Gd$_{3}$GaSb$_{3}$ in Cmce, orthorhombic / PBE+U / mean atomic volume: 29.0 Å³/atom
MgZn4S5 in R3m, +1.5% biaxial strain in the (0001) plane / DFT-PBE / mean atomic volume: 21.2 Å³/atom
ordered Ge$_{0.5}$Si$_{0.5}$O$_{2}$ in Cc, monoclinic, (100) in-plane biaxial strain of +1% / DFT (r2SCAN) / maximum first-shell O–neighbour separation r$_{max}$: 1.742 Å
wurtzite BN, uniaxial strain ε = -1.5% along [11$\bar{2}$0] / MACE-MPA-0 (machine-learned potential) / mean atomic volume: 5.8 Å³/atom [experimental value: unstrained BN (F-43m): volume = 5.91 Å³/atom (diffraction)]
SbVN$_{2}$Cl$_{2}$, nanosheet, biaxial strain ε$_{∥}$ = -1.6% / DFT-PBE (remark: doubtful) / vacuum work function: 5.64 eV
2H-WSe2 in P63/mmc, -0.8% biaxial strain in the (0001) plane / PBE+D3(BJ) / out-of-plane strain normal to (0001): 0.321 %
ordered Cd$_{0.5}$Zn$_{0.5}$Te in P3m1, trigonal, at a pressure of 6 GPa / DFT-PBE / lowest ω$_{opt}$(Γ) (< 0 if imaginary): 20.11 cm^-1
ordered Cs$_{0.5}$Rb$_{0.5}$AgF$_{3}$ in P4/mmm, tetragonal, P4/mmm site ordering, fraction of unlike pairs = 67% / MACE-MPA-0 (machine-learned potential) / ΔE relative to the I422 configuration: -1.079 meV atom⁻¹
HfSiC$_{2}$ in P3m1, trigonal / SevenNet-l3i5 (machine-learned potential) / bulk modulus B$_{0}$: 155 GPa
K$_{2}$PbCuI$_{6}$ in Fm$\bar{3}$m, cubic / DFT-PBEsol / enthalpy of formation: -0.92 eV/atom
Ti4GeSi7 in C2 / DFT-PBEsol / electronic DOS in a window of about ±0.4 eV centered on the Fermi energy: 0.350 states/eV per atom
HfSiO$_{4}$ in P2$_{1}$/c, monoclinic / DFT (LDA) (remark: doubtful: it includes the strain energy of another functional's geometry) / enthalpy of formation: -3.40 eV/atom [experimental value: HfSiO4 (hafnon (zircon structure), I41/amd): formation enthalpy = -2050.6 kJ/mol (298 K, drop solution calorimetry)]
MoReS2Se2 in P3m1 / optB88-vdW / enthalpy of formation: -0.55 eV/atom
ordered Hf$_{0.5}$Ti$_{0.5}$Cl$_{4}$ in P2, monoclinic / PBE+D3(BJ) / mean atomic volume: 26.0 Å³/atom
Ho$_{2}$FeSi$_{3}$ in P6$_{3}$/mmc, hexagonal / DFT-PBE / mean atomic volume: 18.2 Å³/atom
cubic Ca$_{3}$PCl$_{3}$ / DFT-PBEsol / mean atomic volume: 25.4 Å³/atom [experimental value: volume = 26.22 Å³/atom (diffraction)]
HfTiO4 in P-4m2, on the lattice of HfZrO4 / hybrid DFT (HSE06) / calculated E$_{g}$ (direct): 3.717 eV
Sr$_{2}$HfMnO$_{6}$ in P4/mmm, tetragonal / DFT-PBE (remark: not the ground state) / mean atomic volume: 12.9 Å³/atom
ordered Na$_{0.5}$Li$_{0.5}$TaO$_{3}$ in R3, rhombohedral / SevenNet-l3i5 (machine-learned potential) / lowest ω$_{opt}$(Γ) (< 0 if imaginary): 101.5 cm^-1
Sr2HfTiO6 in I4/m, +2.4% biaxial strain in the (110) plane / DFT-PBEsol / mean atomic volume: 13.1 Å³/atom
zinc-blende InN / DFT (r2SCAN) / mean atomic volume: 15.7 Å³/atom [experimental value: InN (P63mc): volume = 15.39 Å³/atom (diffraction)]
Ta2NbRu3 in P4/mmm, -3% biaxial strain in the (001) plane / DFT-PBE / out-of-plane strain normal to (001): 3.479 %
In3Ga2P4As in R3m, -1.5% uniaxial strain along [0001] / DFT-PBE / calculated E$_{g}$ (direct): 0.376 eV
CaF2 in P4/mmm / DFT-PBEsol / ε(0): 10.9 [experimental value: CaF2 (phase not stated): static permittivity = 6.8 (single crystal, static)]
ordered CdS$_{0.5}$Se$_{0.5}$ in P4/mmm, tetragonal / PBEsol+SOC / mean atomic volume: 21.0 Å³/atom
TiV$_{3}$O$_{6}$ in R3, rhombohedral, (0001) in-plane biaxial strain of -0.5% / MACE-MPA-0 (machine-learned potential) / mean atomic volume: 10.7 Å³/atom
rock-salt LaN in Fm-3m, +2% biaxial strain in the (001) plane / MACE-MPA-0 (machine-learned potential) / mean atomic volume: 19.0 Å³/atom [experimental value: unstrained LaN (Fm-3m): volume = 18.50 Å³/atom (diffraction)]
ScCl3 in R-3, +4.5% biaxial strain in the (0001) plane, other dimensions held / r2SCAN+rVV10 (remark: doubtful) / electron band mass: 7.24 m_e
In5As4Sb in R3m / DFT-PBE / enthalpy of formation: -0.20 eV/atom
ordered In$_{0.6}$Ga$_{0.4}$P$_{0.6}$As$_{0.4}$ in Imm2, orthorhombic, (010) plane strained biaxially by +1.5%, remaining dimensions unchanged / hybrid DFT (HSE06) / calculated band-gap energy: 1.14 eV
SnWO$_{5}$ in I4mm, tetragonal, at a pressure of 20 GPa / DFT-PBEsol (remark: doubtful: the gap is so narrow that the bands may be crossed or inverted) / calculated E$_{g}$ (direct): 0.139 eV
ordered AlP$_{0.5}$As$_{0.5}$ in R3m, rhombohedral, uniaxial strain ε = -1% along [1$\bar{1}$00] / PBE+D4 / total energy per atom referenced to zero strain: 0.799 meV atom⁻¹ / σ (uniaxial, tension positive): -1.189 GPa